Simulation summary

At the rigid-ion Morse (force field) level, the (0 0 1) ordered Zr$_{0.5}$Ti$_{0.5}$O$_2$ surface in C2/m (14.4 Å film) shows a surface energy of 2.49 J/m².

At the r2SCAN+D3(BJ) level, the (11$\bar{2}$0) O$_{12}$Ti$_6$W surface in R$\bar{3}$ (9.0 Å film) (remark: doubtful: it includes the strain energy of another functional's geometry) shows a surface energy of 1.44 J/m².

At the HSE06 hybrid DFT level, the Au$_{\mathrm{Cu}}$ defect in Ag$_7$Cu in Fm$\bar{3}$m (1 in 4) shows a density of states within about 0.4 eV of the Fermi level of 0.226 states/eV per atom.

At the DFT-LDA level, the (11$\bar{2}$0) Ge$_2$NiSr surface in R$\bar{3}$m (4.0 Å film) shows a calculated band gap of 0.00 eV.

At the r2SCAN meta-GGA level, C$_2$ClN$_2$NiRb in I4/mmm shows a lattice constant a of 7.054 Å and a lattice constant c of 10.95 Å.

According to WC, AgAl$_8$Pd$_6$PtSr$_4$ in I$\bar{4}$2m (remark: doubtful: it includes the strain energy of another functional's geometry) has an energy of formation of -0.73 eV per atom.

Measurements on bulk SrTiO3 (Pm-3m) find a smallest direct gap of 3.85 eV (spectroscopic ellipsometry at room temperature). At the HSE06 hybrid DFT level, the (11-20) surface of SrTiO3 in R-3 (5.4 Å film) shows a calculated smallest direct gap of 5.213 eV.

According to r2SCAN+D4+SOC, a neutral Se vacancy in K2Li2SeTe in P4mm (48-atom cell, from the pure elements) (remark: doubtful: it includes the strain energy of another functional's geometry) has a defect formation energy of 4.98 eV.

At the DFT (PBEsol) level, Pr$_2$S$_2$Te in I4/mmm shows a largest spin moment on one atom of 1.936 μB.

At the DFT-LDA level, the (1 0 0) Ga$_2$LaSc$_2$ surface in I4/mmm (8.8 Å film) shows a density of states within about 0.2 eV of the Fermi level of 1.213 states/eV per atom.

According to r2SCAN meta-GGA, KNbO$_9$Rb$_2$Ta$_2$ in P3m1 has a shear modulus (Hill average) of 32.57 GPa, a Young's modulus (Hill average) of 90.11 GPa, an elastic constant C11 of 249.2 GPa, an elastic constant C12 of 92.50 GPa, an elastic constant C13 of 56.17 GPa and an elastic constant C33 of 252.8 GPa.

According to r2SCAN meta-GGA, the neutral Ag$_{\mathrm{Ta}}$ defect in AgAl$_3$Ta$_2$ in P6$_3$/mmc (36-atom cell) has a mean outward shift of the defect site's first shell of neighbours of 0.036 Å and a largest shift of a host atom of 0.080 Å.